First-principles data

BiSbSe3, sheet, bilayer, one layer rotated by 180°, Se directly above Bi by HSE06 => calculated minimum direct band gap 0.807 eV
tungsten telluride, sheet by LDA => electron affinity χ 3.87 eV
Co3Ge2 (P-6m2) by PBEsol => density of electronic states g(E) within roughly 0.4 eV on either side of the Fermi level 1.063 states/eV per atom, spin polarization near EF -38.82 %, highest spin magnetic moment among all atomic sites 0.780 Bohr magnetons
FeTeS (No. 31) by PBEsol => V/N 16.7 Å^3/atom
Ta3AsP2 (No. 44) by r²SCAN => calculated energy gap 0.00 eV
FeCoNi (No. 25), 1/1 superlattice by EAM (force field) => V/N 11.2 Å^3/atom
hafnium disulphide, sheet, bilayer, parallel stacking, S over Hf by LDA => ionization potential (IP) 6.37 eV
zirconium titanate (No. 18) by PBE => calculated energy gap 2.68 eV; vs lab value: ZrTiO4 (alloy, Pbcn): band gap 3.65 eV (diffuse reflectance at room temperature)